Computed values

| Formula | Symmetry | Case | Theory | Remark | Result | measured |
|---|---|---|---|---|---|---|
| spinel silicon nitride | - | biaxially strained by -2.4% in the (001) plane | GFN1-xTB (tight binding) | - | electron band mass 1.02 m₀ | Si3N4 (amorphous): electron mass = 0.5 m_e (film, approximate value) |
| anti-Ruddlesden-Popper Ba4Sb2O | - | -1.5% [110] uniaxial strain | PBE+D3(BJ) | - | elastic strain energy 1.714 meV atom⁻¹; stress along the uniaxial loading direction (positive for tension) -1.062 GPa | - |
| rhombohedral NbY | #166 | - | DFT (PBEsol) | - | crystal density 6.758 g cm⁻³; mean nearest-neighbor separation 3.155 Å; cell parameter a 3.155 Å; lattice parameter c 15.55 Å; minimum Nb–neighbor distance d_min 3.155 Å | - |
| orthorhombic InAlSc3YN6 | #25 | +1.6% [100] uniaxial strain | DFT (PBEsol) | - | mean atomic volume 12 Å³/atom | - |
| trigonal Hf2N2S | #164 | - | DFT (PBEsol) | - | computed Eg 0.8 eV | - |
| hexagonal hafnium diselenide | #194 | - | rev-vdW-DF2 | - | min. optical phonon freq. at Γ (imag. as negative) 17.11 cm⁻¹ | - |
| Sn3GeSi2N8 | Pm | -1.5% uniaxial strain along [010] | optB88-vdW | - | computed Eg 1.1 eV | - |
| orthorhombic ordered Hf0.25Ti1.75N | #44 | - | PET-OMAD-S (machine-learned potential) | without LO-TO splitting | top zone-centre optical mode 645 cm⁻¹ | - |
| tetragonal AlCu2Pt2 | #139 | - | SCAN | doubtful: it includes the strain energy of another functional's geometry | E_f -0.7 eV/atom | - |
| trigonal Au6Cs4S5 | #157 | biaxially strained by +1.5% in the (0001) plane | PET-MAD-S 1.6+D3(BJ) (machine-learned potential) | - | elastic strain energy 0.872 meV atom⁻¹; ⟨σ∥⟩ (tension positive) 0.287 GPa | - |
| HfRu2NiSi4 | Pm | +0.5% uniaxial strain along [001] | DFT (r2SCAN) | - | cell parameter a 6.011 Å; length of lattice vector b 3.071 Å; lattice parameter c 6.219 Å; crystal density 7.983 g cm⁻³; mean nearest-neighbor separation 2.357 Å; minimum first-shell coordination distance d_min of Ru 2.436 Å | - |
| cubic magnesium iron hydride | #225 | - | DFT (PBEsol) | - | E_f -0.4 eV/atom | formation enthalpy = -247.2 kJ/mol |
| monoclinic ZnCuS2 | #12 | - | PET-OMat-S (machine-learned potential) | - | mean atomic volume 17 Å³/atom | - |
| orthorhombic zinc thiogallate | #39 | - | PET-OMAD-S (machine-learned potential) | - | E_f -0.7 eV/atom | - |
| monoclinic ordered Cs0.5Li3.5FeO3 | #12 | - | PBE+U | - | cell parameter a 9.999 Å; length of lattice vector b 3.654 Å; lattice parameter c 11.78 Å; lattice angle β of the conventional cell 90.30 degrees | - |
| monoclinic lanthanum lutetium oxide | #11 | - | DFT (PBEsol) | - | minimum first-shell coordination distance d_min of O 2.180 Å; d_max from O to its first coordination shell 2.591 Å | - |
| stannite copper manganese tin sulfide | - | biaxially strained by +1.5% in the (100) plane | WC | - | DOS within ~0.2 eV of EF 0.102 states/eV per atom; spin polarization around the Fermi energy 17.22 %; highest spin moment of any atom 4.261 μB | Cu2MnSnS4 (I-42m): ordered moment = 4.28 μB (for Mn, at 2 K, by neutron diffraction, on a single crystal) |
| orthorhombic Al3Ru2Ti3 | #25 | -0.8% [100] uniaxial strain | DFT (PBE) | - | DOS within ~0.2 eV of EF 0.802 states/eV per atom; spin polarization around the Fermi energy -1.75 %; highest spin moment of any atom 0.200 μB; elastic strain energy 0.381 meV atom⁻¹; stress along the uniaxial loading direction (positive for tension) -0.888 GPa | - |
| tetragonal ordered HgSe0.5Te0.5 | #115 | in the Cd2SeTe lattice | DFT (PBE) | - | min. optical phonon freq. at Γ (imag. as negative) 12.47 cm⁻¹ | - |
| gold(I) bromide | - | free-standing 2D crystal, +2% in-plane biaxial strain | DFT (PBEsol) | - | valence band maximum below the vacuum level 5.2 eV | - |
| tetragonal Ga2Nb3 | #127 | in the Zr3Ga2 lattice | DFT (r2SCAN) | - | DOS within ~0.2 eV of EF 0.440 states/eV per atom | - |
| rock salt titanium nitride | #225 | -3.6% [111] uniaxial strain | DFT (PBEsol) | - | DOS within ~0.2 eV of EF 0.397 states/eV per atom; ⟨vF⟩ 7.273 10⁵ m/s; elastic strain energy 16.55 meV atom⁻¹; stress along the uniaxial loading direction (positive for tension) -15.38 GPa | - |
| trigonal GeSSe | #156 | - | PBE+D3 | without LO-TO splitting | top zone-centre optical mode 349 cm⁻¹ | - |
| Ag3Al5 | P4/mmm | +3% biaxial strain in the (001) plane, other dimensions held | DFT (r2SCAN) | - | mean nearest-neighbor separation 2.897 Å; minimum first-shell coordination distance d_min of Al 2.892 Å; d_max from Al to its first coordination shell 2.948 Å | - |